Simulation summary

PET-MAD-S 1.6 (machine-learned potential) predicts that CuAu-ordered GaSb$_{0.5}$As$_{0.5}$ (P-4m2, tetragonal) has a volume per atom of 25.8 Å³ per atom. As measured, NiWO4 (P2/c) has a volume of 10.65 Å³/atom (diffraction). r²SCAN gives NiWO$_{4}$ (P2/c, monoclinic) (spins antiparallel between neighbouring (100) planes) a volume per atom of 10.6 Å³ per atom. GGA-PBEsol predicts that MgHfTa2O8 (P2) has a volume per atom of 11.5 Å³ per atom. MACE-MPA-0 (machine-learned potential) gives Hf2Mo2CN (Cmmm) a volume per atom of 14.2 Å³ per atom. GGA-PBEsol predicts that ordered In$_{0.625}$Ga$_{0.375}$Se (C2, monoclinic) has a volume per atom of 25.4 Å³ per atom. When unstrained MgSO4 (Cmcm) is measured, the volume is 10.96 Å³/atom (4 K, diffraction). PET-OMat-S (machine-learned potential) gives alpha-MgSO$_{4}$ (under uniaxial strain of +1.6% in the [010] direction) a volume per atom of 11.7 Å³ per atom. r²SCAN gives ordered InP$_{0.4}$Sb$_{0.6}$ (Imm2, orthorhombic) (under uniaxial strain of +1% in the [010] direction) a volume per atom of 31.2 Å³ per atom. As measured, unstrained InGaO3 (P63/mmc) has a volume of 11.42 Å³/atom (diffraction). GGA-PBEsol predicts that InGaO$_{3}$ (R-3, rhombohedral) (biaxial ε$_{∥}$ = +2.4%, (0001) plane) has a volume per atom of 11.5 Å³ per atom. GGA-PBEsol predicts that Ba2FeVO6 (Pmm2) (-1.5% biaxial strain in the (100) plane) has a volume per atom of 12.0 Å³ per atom. MACE-MPA-0 (machine-learned potential) predicts that Pt3Cu (Pmmm) has a volume per atom of 14.8 Å³ per atom. r²SCAN gives β-LiAl (Fd-3m, cubic) a volume per atom of 15.8 Å³ per atom. PET-OMat-S (machine-learned potential) gives RuRhCo2 (P3m1) a volume per atom of 12.6 Å³ per atom. PET-OMat-S (machine-learned potential) predicts that CoPdCuIn (F-43m, cubic) (at 4 GPa) has a volume per atom of 14.5 Å³ per atom. GGA-PBEsol predicts that LaN$_{3}$O$_{6}$ (R3m, rhombohedral) (biaxial ε$_{∥}$ = -1.2%, (0001) plane) has a volume per atom of 13.0 Å³ per atom. rigid-ion Morse (force field) predicts that Sr$_{2}$ZrSnO$_{6}$ (I4/m, tetragonal) (biaxial ε$_{∥}$ = -1.6%, (100) plane) has a volume per atom of 13.5 Å³ per atom. PBEsol+U predicts that Mg$_{3}$Zn$_{2}$CdTe$_{6}$ (P31m, trigonal) has a volume per atom of 31.6 Å³ per atom. PET-OMat-S+D3(BJ) (machine-learned potential) gives ordered Ge$_{0.75}$Si$_{0.25}$O$_{2}$ (Immm, orthorhombic) (under uniaxial strain of -3.6% in the [100] direction) a volume per atom of 9.1 Å³ per atom. PW91 predicts that GeSiO4 (Cmmm) has a volume per atom of 8.9 Å³ per atom. rev-vdW-DF2 predicts that GeBi2Sb2Te7 (P-3m1) (+3% biaxial strain in the (0001) plane) has a volume per atom of 33.5 Å³ per atom. GGA-PBE predicts that PbSnTe$_{2}$ (R-3m, rhombohedral) has a volume per atom of 33.9 Å³ per atom. r²SCAN predicts that Hf$_{2}$InC MAX phase has a volume per atom of 17.5 Å³ per atom. MACE-MPA-0 (machine-learned potential) predicts that NbW$_{3}$ (Cmmm, orthorhombic) (biaxial ε$_{∥}$ = -1.5%, (001) plane) has a volume per atom of 16.3 Å³ per atom. MACE-MPA-0 (machine-learned potential) gives BaMgS$_{2}$ (R-3m, rhombohedral) a volume per atom of 25.3 Å³ per atom. PBE+U gives Sb$_{2}$Co$_{2}$Ga$_{2}$O$_{9}$ (Pbam, orthorhombic) a volume per atom of 12.4 Å³ per atom.